Calculated properties

Q: What does HSE06 hybrid DFT give for PtBa4P2 in I-42d?
A: The calculated band gap is 1.19 eV.

Task: estimate the r2SCAN+U result for CoMg3O4 in R-3m.
Answer: bulk modulus 173 GPa

Q: What does HSE06 hybrid DFT give for AuScO2 in R-3m?
A: The volume is 13.8 Å³ per atom.

Q: What does r2SCAN+U give for VO5As in Cc?
A: The formation energy is -1.83 eV per atom.

Task: estimate the r2SCAN meta-GGA result for the (2 1 3) surface of Ni3Ge in I4/mmm (treated as non-magnetic).
Answer: work function 4.83 eV

Q: What does r2SCAN meta-GGA give for Si6P in Pnma?
A: The volume is 19.5 Å³ per atom.

Q: What does r2SCAN+rVV10 give for AlLiSe2 in P-4m2?
A: The formation energy is -1.23 eV per atom.

Task: estimate the Ziman's formula (on r2SCAN's electron-phonon coupling, with PBEsol's spin-orbit correction) result for Hf2Nb2C3 in C2/m.
Answer: rise of the phonon-limited resistivity with temperature at 300 K in r2SCAN, with any correction for spin-orbit coupling 0.448 % per K

Q: What does r2SCAN meta-GGA give for TiV2C3 in P21/m?
A: The formation energy is -0.69 eV per atom.

Q: What does r2SCAN meta-GGA give for Ca6CBi2 in P-3m1?
A: The free path beyond which half of the heat is carried at 300 K by the Boltzmann equation in r2SCAN is 7.7 nm and the share of the heat-carrying phonons' scattering that is by four-phonon collisions at 300 K by the Boltzmann equation in r2SCAN is 10.7 %.

Q: What does r2SCAN+rVV10 give for SF7B in F23?
A: The net magnetic moment is 0.00 μB per atom.

Q: What does HSE06 hybrid DFT give for SrCu2SiTe4 in I-42m?
A: The volume is 29.5 Å³ per atom.

Task: estimate the HSE06 hybrid DFT result for Mg3Na6As4S12 in F-43c (treated as non-magnetic).
Answer: calculated least direct gap 2.45 eV and density 1.94 g/cm³

Q: What does r2SCAN+rVV10 give for TaInF6 in Fm-3m?
A: The volume is 25.1 Å³ per atom.

Task: estimate the r2SCAN+rVV10 result for ScAsSe3 in I4/m.
Answer: net magnetic moment 0.00 μB per atom

Task: estimate the r2SCAN meta-GGA result for NiFe5B2 in Amm2.
Answer: net magnetic moment 1.70 μB per atom

Task: estimate the r2SCAN, intrinsic part, bands filled at 300 K result for Zn3Ta3C in Fd-3m.
Answer: spin Hall conductivity in r2SCAN -603 ħ/e S/cm and spin Hall conductivity in r2SCAN with the spin along its own flow 0 ħ/e S/cm

Q: What does GGA-PBEsol give for Ti5LiN6 in C2/m?
A: The formation energy is -1.78 eV per atom.

Q: What does r2SCAN meta-GGA give for Nb2Ti3C3N2 in R-3m?
A: The shear modulus is 205 GPa and the Young's modulus is 498 GPa.
Experimentally, Nb2Ti3C3N2 (alloy, Fm-3m) has a Young's modulus of 480 GPa (sound velocity).

Task: estimate the r2SCAN meta-GGA result for CsBaTaWO6 in F-43m.
Answer: shear modulus 116 GPa and Young's modulus 289 GPa

Q: What does r2SCAN+rVV10 give for the (2 1 0) surface of PtBiSe in P213?
A: The work function is 4.51 eV.

Task: estimate the TASK result for LaAgOS in P4/nmm.
Answer: calculated band gap 2.43 eV

Task: estimate the DFT-LDA result for LiSi2As3 in Cmc21.
Answer: bulk modulus 56 GPa

Task: estimate the r2SCAN+U result for 2H-CuFeO2 in P63/mmc.
Answer: net magnetic moment 0.00 μB per atom
Experiment gives CuFeO2 (delafossite, rhombohedral, R-3m) a saturation moment per atom of 1.25 μB (powder, in a saturating field, 8 K, pulsed-field magnetization).